Calculations on Cu$_3$Sn$_2$Sb in P4/mmm with PET-OMAD-S (machine-learned potential) yield an elastic constant C11 of 90.24 GPa, an elastic constant C12 of 80.55 GPa, an elastic constant C13 of 78.68 GPa, an elastic constant C33 of 90.31 GPa and an elastic constant C44 of 1.26 GPa.
With N12, we obtain for Fe$_4$CoTl$_5$ in P4/mmm a net moment of 0.95 μB per atom.
Calculations on TiAu$_2$In in P4/mmm with PBEsol yield an energy of formation of -0.32 eV per atom.
With optPBE-vdW, we obtain for silver aluminum telluride in I$\bar{4}$2d an energy of formation of -0.37 eV per atom.
Calculations on Fe$_6$SnSi in P4/mmm (opposite spins on successive (100) layers) with PBEsol+SOC yield a net moment of 0.25 μB per atom.
In experiments on SiS2 (I-42d), the volume is 21.34 Å³/atom (diffraction). With r2SCAN, we obtain for SiS2 in Fd-3m a volume of 37.6 Å³ per atom.
When WIr3 (P63/mmc) is measured, the volume is 14.35 Å³/atom (diffraction). Calculations on D019 WIr$_3$ with MACE-MPA-0 (machine-learned potential) yield a volume of 14.7 Å³ per atom.
Calculations on AgMnTe$_2$ in R3m with LDA (remark: not the ground state; doubtful) yield an energy of formation of 0.07 eV per atom.
Experiment gives unstrained BaAuSn3 (I4mm) a = 4.997, c = 11.111 Å (293 K, diffraction). Calculations on BaAuSn$_3$ in I4mm (biaxially strained by -3% in the (001) plane) with r2SCAN yield a lattice constant a of 4.907 Å, a lattice constant c of 11.51 Å, a density of 8.272 g/cm³, a mean distance to the nearest neighbour of 2.935 Å, a shortest distance from Ba to its first shell of neighbours of 3.659 Å and a longest distance from Ba to its first shell of neighbours of 4.593 Å.
With rVV10, we obtain for carbon diselenide in P4$_2$/mnm (remark: doubtful) a hole mass (harmonic mean over directions) of 0.949 m_e.
With Stillinger-Weber (force field), we obtain for Hg$_6$STe$_5$ in P3m1 a lowest optical phonon at the zone centre (negative if imaginary) of 18.72 cm⁻¹.
Calculations on ZnCd$_3$SeTe$_3$ in R3m with r2SCAN yield a mean electron mass of 0.10 electron masses.
With SevenNet-l3i5 (machine-learned potential), we obtain for La$_4$CoBi$_2$ in Cmmm (remark: doubtful: it relaxed to a cell whose proportions differ from the given one's by over 8%; without LO-TO splitting) a top optical phonon of 145 cm⁻¹.
With PET-OMat-S (machine-learned potential), we obtain for SrInAlS$_4$ in P4/nbm a shear modulus (Hill average) of 16.81 GPa, a Young's modulus (Hill average) of 42.83 GPa, an elastic constant C11 of 49.64 GPa, an elastic constant C12 of 18.46 GPa, an elastic constant C13 of 15.39 GPa and an elastic constant C33 of 96.44 GPa.
With PBEsol, we obtain for Ti$_3$Nb$_4$N$_7$ in R$\bar{3}$m a density of states within about 0.4 eV of the Fermi level of 0.442 states/eV per atom.
With N12, we obtain for Mg$_4$SSe$_2$Te in Aem2 a static permittivity of 7.6.
Calculations on Mo$_3$AgO$_8$ in C2/m with PBEsol yield a density of 2.926 g/cm³, a mean distance to the nearest neighbour of 1.819 Å, a lattice constant a of 9.847 Å, a lattice constant b of 5.701 Å, a β of the conventional cell of 113.6 ° and a mean distance from the Mo site to its first shell of neighbours of 1.862 Å.
With r2SCAN, we obtain for RuAg$_2$Cu$_3$ in P3m1 a lattice constant a of 2.707 Å, a lattice constant c of 13.25 Å, a density of 10.03 g/cm³ and a mean distance to the nearest neighbour of 2.611 Å.
Calculations on CsCuCoS$_2$ in I$\bar{4}$m2 (ε_[001] = +4.5%, uniaxial) with optB86b-vdW yield a density of states within about 0.2 eV of the Fermi level of 0.847 states/eV per atom, a spin polarisation near the Fermi level of -52.18 % and a largest spin moment on one atom of 1.887 μB.
With r2SCAN, we obtain for Mn$_2$Fe$_3$Pt$_2$Pd in Pmm2 (remark: not the ground state; doubtful: it relaxed to a cell whose proportions differ from the given one's by over 8%) a density of states within about 0.2 eV of the Fermi level of 0.446 states/eV per atom, a spin polarisation near the Fermi level of -42.80 % and a largest spin moment on one atom of 4.040 μB.
Calculations on Nb2WSiGe5 in C2 with r2SCAN yield a lattice constant a of 4.884 Å, a lattice constant b of 8.532 Å, a lattice constant c of 6.696 Å, a density of 9.056 g/cm³, a mean distance to the nearest neighbour of 2.611 Å and a β of the conventional cell of 90.11 °.
Calculations on Pb$_5$MgSe$_3$Te$_3$ in P3m1 (biaxially strained by -4.5% in the (11$\bar{2}$0) plane) with GFN1-xTB (tight binding) yield a volume of 25.9 Å³ per atom.
Calculations on Fe$_6$GaAl in P4/mmm with rMS-RPBEl yield a calculated band gap of 0.00 eV.
Calculations on InGeSb in P6$_3$mc with TM yield a calculated band gap of 0.00 eV.